{"compound": "Cd3Pt4In", "space_group": "I4/mmm", "method": "HSE", "electronic DOS in a window of about ±0.2 eV centered on the Fermi energy [states/eV per atom]": 0.199}
{"compound": "ZrMoN", "space_group": "#129", "method": "SG4", "electronic DOS in a window of about ±0.2 eV centered on the Fermi energy [states/eV per atom]": 0.436, "shear modulus (VRH average) [GPa]": 146.2, "Young's modulus E in the Hill approximation [GPa]": 370.3, "elastic constant C11 [GPa]": 467.2, "elastic constant C12 [GPa]": 163.0, "elastic constant C13 [GPa]": 158.7}
{"compound": "In₄BSb₅", "space_group": "#160", "method": "HSE", "electronic DOS in a window of about ±0.2 eV centered on the Fermi energy [states/eV per atom]": 0.046}
{"compound": "SnSiC", "space_group": "#8", "system": "lattice fixed to that of GeSiC", "method": "r2SCAN+SOC", "electronic DOS in a window of about ±0.2 eV centered on the Fermi energy [states/eV per atom]": 0.186}
{"compound": "Ta2TiC3", "space_group": "I4/mmm", "method": "vdW-DF2", "electronic DOS in a window of about ±0.2 eV centered on the Fermi energy [states/eV per atom]": 0.360}
{"compound": "Sr2CoAuC", "space_group": "P4/mmm", "method": "r²SCAN", "electronic DOS in a window of about ±0.2 eV centered on the Fermi energy [states/eV per atom]": 0.419}
{"compound": "CaInLaGa", "space_group": "#216", "method": "PBEsol+D3", "electronic DOS in a window of about ±0.2 eV centered on the Fermi energy [states/eV per atom]": 0.747, "mean Fermi velocity ⟨vF⟩ [10⁵ m/s]": 4.740}
{"compound": "Sr2CuO3", "space_group": "Immm", "method": "GGA-PBEsol", "electronic DOS in a window of about ±0.2 eV centered on the Fermi energy [states/eV per atom]": 0.117, "shear modulus (VRH average) [GPa]": 60.02, "Young's modulus E in the Hill approximation [GPa]": 151.9, "isotropic Poisson ratio (VRH)": 0.265, "longitudinal sound velocity vl (polycrystalline) [km/s]": 5.811, "polycrystalline transverse sound velocity [km/s]": 3.286}
{"compound": "AgGaGe₅", "space_group": "#123", "method": "r²SCAN", "electronic DOS in a window of about ±0.2 eV centered on the Fermi energy [states/eV per atom]": 0.365}
{"compound": "Mg₂Er", "space_group": "#227", "experiment": "Mg2Er (P63/mmc): ordered moment = 7.6 μB (for Er, 3.7 K, neutron powder diffraction)", "method": "HSE12s", "electronic DOS in a window of about ±0.2 eV centered on the Fermi energy [states/eV per atom]": 0.793, "degree of spin polarisation around EF [%]": 31.21, "largest on-site spin moment [μ_B]": 3.198}
{"compound": "RuCoAl", "space_group": "Cmcm", "system": "-1.6% biaxial strain in the (001) plane", "method": "HSE12", "electronic DOS in a window of about ±0.2 eV centered on the Fermi energy [states/eV per atom]": 0.250, "degree of spin polarisation around EF [%]": -7.19, "largest on-site spin moment [μ_B]": 2.300, "energy relative to the unstrained structure [meV atom⁻¹]": 8.339, "mean in-plane normal stress in the tension-positive convention [GPa]": -6.575}
{"compound": "alpha-Sr2VO4", "space_group": "I4/mmm", "method": "r2SCAN+SOC", "electronic DOS in a window of about ±0.2 eV centered on the Fermi energy [states/eV per atom]": 0.281, "largest on-site spin moment [μ_B]": 0.992, "highest atom-resolved orbital moment mL in absolute value [μ_B]": 0.025}